Crystal  Space group  Case  Functional  Result  measured
ordered Hf₀.₂Zr₀.₈N(001) surface  I4/m, tetragonal  -  learned potential, on a structure that it relaxed and DFT didn't  E_ads(H) from an ML potential on its own relaxed geometry without DFT relaxation -0.33 eV; N₂ adsorption energy from a machine learning potential (structure relaxed with that potential, not DFT) -0.31 eV; adsorption energy difference (H minus N₂) from a machine-learning interatomic potential at its own optimized geometry without DFT reoptimization -0.03 eV  -
C₂TaZr₂  Fddd, orthorhombic  -  r²SCAN  E_f -0.8 eV/atom  -
wurtzite-derived N₄WZn₃  -  neutral point defect V_W  r²SCAN+rVV10  total magnetic moment difference (cell with one vacancy minus perfect cell) 0.00 Bohr magnetons  -
CMn₃Si  Cmcm, orthorhombic  -  r²SCAN  E_f -0.2 eV/atom  -
Cl₄CsSb  C2/m, monoclinic  -  r²SCAN  high-frequency dielectric constant ε_∞ (r2SCAN) 3.48  -
N₂₄PbTa₈Zn₁₅  P1, triclinic  -  r²SCANh  calculated bandgap energy 2.3 eV  -
antiperovskite Ni3CdC  Pm-3m  -  r²SCAN  E_f 0.0 eV/atom  -
Ag₂BaF₄  Pnma, orthorhombic  -  r²SCAN  E_f -2.4 eV/atom  -
Ge₄Ir₄Na₃  I-43m, cubic  -  PBEsol  net magnetization 0.0 μ_B/atom  -
AgZn2GaS4  I-42m  -  r²SCAN  net magnetization 0.0 μ_B/atom  -
CaGe₄Ni₆(20-21) surface  P-6m2, hexagonal  -  the study of adsorption in HSE06 (starting from r²SCAN's structures)  E_ads(H) from HSE06 -0.85 eV; adsorption energy E_ads of CO calculated with the HSE06 hybrid functional -2.069 eV; HSE06 adsorption energy difference E_ads(H) − E_ads(CO) 1.22 eV  -
O₆TiZr₂  P2₁/c, monoclinic  -  a fit to the RPA's screening (on r²SCAN's bands)  reciprocal screening length 1.43 Å⁻¹  -
Sc5Pb3  P63/mcm  (11-22) surface  PBEsol  E_vac − E_F 3.7 eV  -
Al₄Au₄La₃  Immm, orthorhombic  neutral point defect V_Al  r²SCAN  total magnetic moment difference (cell with one vacancy minus perfect cell) 0.00 Bohr magnetons  -
Pt₇ReS₈Sn₈  P1, triclinic  -  r²SCAN  V/N 20 Å³/atom  -
Hg₂S₈Sn₃(100) surface  C2/m, monoclinic  -  r²SCAN+rVV10  valence band maximum below the vacuum level 6.4 eV  -
CaO₆V₃  P4₂/nmc, tetragonal  -  r²SCAN  volumetric mass density 4.66 g cm⁻³; energy relative to competing phases 37 meV/atom; atomization energy per atom 6.12 eV/atom; density of states at the Fermi level 0.34 per eV per atom  -
In₇Rb  R-3m, rhombohedral  -  r²SCAN  net magnetization 0.0 μ_B/atom  -
NaAg3TiTe4  P-43m  -  r²SCAN+rVV10  shear elastic modulus 4.3 GPa; Young's modulus 12.5 GPa  -
LiNb₂O₅(100) surface  Cmcm, orthorhombic  -  r²SCAN  E_vac − E_F 3.7 eV  -
LiGaGe-type LiBeSb  P63mc  -  HSE06+D3  V/N 16 Å³/atom  volume 16.78 Å³/atom (diffraction)
Se₅V  P-1, triclinic  -  r²SCAN+rVV10  V/N 23 Å³/atom  -
ordered Ge₀.₁₂₅Si₀.₈₇₅  R3m, rhombohedral  -  HSE06  V/N 20 Å³/atom  -
KGe2N3  Cmc21  -  r²SCAN+rVV10  shear elastic modulus 88 GPa; Young's modulus 224 GPa  -
Hf₇O₁₆Sr₂  R-3, rhombohedral  -  r²SCAN  r2SCAN full-QHA average linear CTE at 300 K 7.1 ×10⁻⁶ K⁻¹; r²SCAN fraction of the positive part of CTE(300 K) compensated by modes with γ_i < 0 0.00 %  -
CGeZr₃  Cmcm, orthorhombic  -  r²SCAN  shear elastic modulus 96 GPa; Young's modulus 237 GPa  -
ZrAgIn  F-43m  -  HSE06  calculated smallest valence-to-conduction band separation at the same k-point 0.26 eV; bandgap calculated with spin–orbit coupling (SOC) 0.12 eV  -
cinnabar-type HgSe  -  -  r²SCAN+rVV10  V/N 26 Å³/atom  HgSe (F-43m): volume 27.98 Å³/atom (diffraction)
CuNbZr(110) surface  P4/nmm, tetragonal  -  r²SCAN  energy of hydrogen adsorption with the regularized-restored SCAN (r²SCAN) functional -1.09 eV; r2SCAN E_ad(OH) -2.27 eV; atomic hydrogen adsorption energy minus OH adsorption energy from the r²SCAN meta-GGA 1.18 eV  -
O₄Y₂Zn  C2/m, monoclinic  -  r²SCAN  V/N 14 Å³/atom  -
Mo₂Nb₃Ru  P4/mmm, tetragonal  -  r²SCAN  V/N 16 Å³/atom  -
Hg₃S₂Se(010) surface  Cc, monoclinic  -  r²SCAN+rVV10  valence band maximum below the vacuum level 5.7 eV  -